DFT results

At the r²SCAN+D3 level, EuBiW2O9 (space group Pnma) shows a lattice constant a of 32.263 Å, a lattice constant b of 5.645 Å and a lattice constant c of 3.981 Å. Experiment gives it a = 32.295, b = 5.652, c = 3.985 Å (293 K, diffraction, on the paper's own axes).
At the revPBE level, hexagonal dinickel phosphide shows a lattice constant a of 5.904 Å and a lattice constant c of 3.397 Å. Experiment gives it a = 5.857 Å (Fe2P type, XRD).